{"formula": "AlMn", "sg": "P4/mmm", "case": "-1.5% uniaxial strain along [001]", "xc": "MS-PBEl", "volume [Å³ per atom]": 13.2}
{"formula": "Zn2PdCa2", "sg": "Immm", "xc": "r²SCAN", "density of states within about 0.2 eV of the Fermi level [states/eV per atom]": 0.548}
{"formula": "GaAgTe2", "sg": "P-4m2", "xc": "vdW-DF-cx", "shear modulus (Hill average) [GPa]": 17.10, "Young's modulus (Hill average) [GPa]": 46.70, "elastic constant C11 [GPa]": 75.61, "elastic constant C12 [GPa]": 39.29, "elastic constant C13 [GPa]": 53.65, "elastic constant C33 [GPa]": 82.11}
{"formula": "InSbSTe2", "sg": "Cm", "xc": "vdW-DF3-opt2", "density of states within about 0.2 eV of the Fermi level [states/eV per atom]": 0.474}
{"formula": "Zn2PdLiTi8", "sg": "I4/mmm", "xc": "PBEsol", "elastic constant C33 [GPa]": 135.8, "elastic constant C44 [GPa]": 74.67, "Poisson's ratio (Hill average)": 0.326, "longitudinal speed of sound in a polycrystal [km/s]": 5.678, "transverse speed of sound in a polycrystal [km/s]": 2.885, "elastic Debye temperature [K]": 384.6}
{"formula": "Sr2MnGe2OS6", "sg": "P-421m", "case": "spins alternating (100) planes", "xc": "LDA+U", "largest spin moment on one atom [μB]": 4.457}
{"formula": "Cd2OTe", "sg": "I-42d", "xc": "r²SCAN", "remark": "doubtful: the gap is so narrow that the bands may be crossed or inverted", "calculated band gap [eV]": 0.07}
{"formula": "SnCu3", "sg": "P63/mmc", "case": "-1.2% biaxial strain in the (11-20) plane", "xc": "r²SCAN", "volume [Å³ per atom]": 14.0, "measured": "unstrained SnCu3 (Cmcm): volume = 14.29 Å³/atom (293 K, diffraction)"}
{"formula": "MgBa2Se2F2", "sg": "P-4m2", "xc": "GLLB-SC", "remark": "doubtful", "hole mass (harmonic mean over directions) [m_e]": 1.299}
{"formula": "Rb3NaAu2Bi2", "sg": "Pm", "xc": "HSE06", "calculated smallest direct gap [eV]": 1.173}
{"formula": "C3H5N9", "sg": "P-1", "case": "at 3 GPa", "xc": "HSE06+D3", "calculated band gap [eV]": 4.37}
{"formula": "C5H12Cl2N2Pd", "sg": "P212121", "case": "at 4.5 GPa", "xc": "MVS", "calculated band gap [eV]": 2.22}
{"formula": "ordered CdSe0.8Te0.2", "sg": "R3m", "case": "+1% biaxial strain in the (11-20) plane", "xc": "r²SCAN", "energy relative to the unstrained cell [meV/atom]": 1.180, "mean in-plane stress, positive in tension [GPa]": 0.751}
{"formula": "ZnAg2SiS4", "sg": "I-4", "xc": "PBEsol", "elastic Debye temperature [K]": 265.7}
{"formula": "Au5Nb", "sg": "Cmmm", "case": "+2% biaxial strain in the (001) plane", "xc": "r2SCAN+SOC", "calculated band gap [eV]": 0.00}
{"formula": "Mo4WNb3", "sg": "P4/mmm", "xc": "HSE06", "formation energy [eV per atom]": -0.12}
{"formula": "ZnBe3S2Te2", "sg": "P3m1", "xc": "SevenNet-0 (machine-learned potential)", "volume [Å³ per atom]": 20.1}
{"formula": "cubic antiperovskite Na3SeH", "xc": "r²SCAN", "lattice constant a [Å]": 4.498, "density [g/cm³]": 2.717, "mean distance to the nearest neighbour [Å]": 2.436, "measured": "a = 4.559 Å (cubic antiperovskite, 300 K, synchrotron powder XRD)"}
{"formula": "IrF4", "sg": "Fdd2", "case": "at 5 GPa", "xc": "HSE12s", "largest spin moment on one atom [μB]": 0.772}
{"formula": "Fe6ScGe4", "sg": "R-3m", "case": "spins parallel", "xc": "PBEsol", "density of states within about 0.4 eV of the Fermi level [states/eV per atom]": 1.002, "spin polarisation near the Fermi level [%]": -38.87, "largest spin moment on one atom [μB]": 1.705}
{"formula": "NbTiPbBaO6", "sg": "I4/mmm", "case": "at 1.5 GPa", "xc": "PBEsol", "volume [Å³ per atom]": 12.7}
{"formula": "Bi2Cu3KRb2", "sg": "R-3m", "xc": "MACE-MPA-0 (machine-learned potential)", "formation energy [eV per atom]": -0.07}
{"formula": "PtSn3S7Te", "sg": "R3m", "case": "+3% uniaxial strain along [0001]", "xc": "SCAN", "calculated band gap [eV]": 0.73}
{"formula": "CoAg4", "sg": "Ibam", "case": "-0.75% uniaxial strain along [100]", "xc": "optB88-vdW", "density of states within about 0.2 eV of the Fermi level [states/eV per atom]": 0.723, "spin polarisation near the Fermi level [%]": -59.95, "largest spin moment on one atom [μB]": 1.551}
{"formula": "vacancy-ordered double perovskite Cs2TeBr6", "sg": "Fm-3m", "case": "-0.75% uniaxial strain along [001]", "xc": "r²SCAN", "remark": "doubtful", "hole mass (harmonic mean over directions) [m_e]": 1.768}
{"formula": "PbGaNb6", "sg": "Pm-3", "xc": "SevenNet-0 (machine-learned potential)", "shear modulus (Hill average) [GPa]": 47.97, "Young's modulus (Hill average) [GPa]": 131.6, "elastic constant C11 [GPa]": 253.1, "elastic constant C12 [GPa]": 130.0, "elastic constant C44 [GPa]": 40.57, "Poisson's ratio (Hill average)": 0.372}
{"formula": "Mn5B2Si", "sg": "I4/mcm", "xc": "SCAN+rVV10", "magnetic moment [μB per atom]": 1.15, "measured": "saturation moment per atom = 0.7664 μB (polycrystal, 5 K, SQUID magnetometry)"}
{"formula": "B4NP2As", "sg": "Pmm2", "xc": "rev-vdW-DF2", "remark": "without LO-TO splitting", "highest zone-center phonon [cm⁻¹]": 1143}
{"formula": "Au4HfScSi2", "sg": "Amm2", "case": "-1.6% biaxial strain in the (001) plane", "xc": "r2SCAN-L", "density of states within about 0.2 eV of the Fermi level [states/eV per atom]": 0.265}
{"formula": "SiSe2", "sg": "C2/c", "xc": "LDA", "calculated smallest direct gap [eV]": 0.829}
{"formula": "W2Mo2CrN5", "sg": "P3m1", "case": "P3m1 order with 4% unlike pairs", "xc": "PET-OMat-S (machine-learned potential)", "formation energy [eV per atom]": -0.36}
{"formula": "V2MgO2F8", "sg": "C2/m", "case": "-2% biaxial strain in the (001) plane", "xc": "r2SCAN+D3(BJ)", "energy relative to the unstrained cell [meV/atom]": 3.722, "mean in-plane stress, positive in tension [GPa]": -1.835}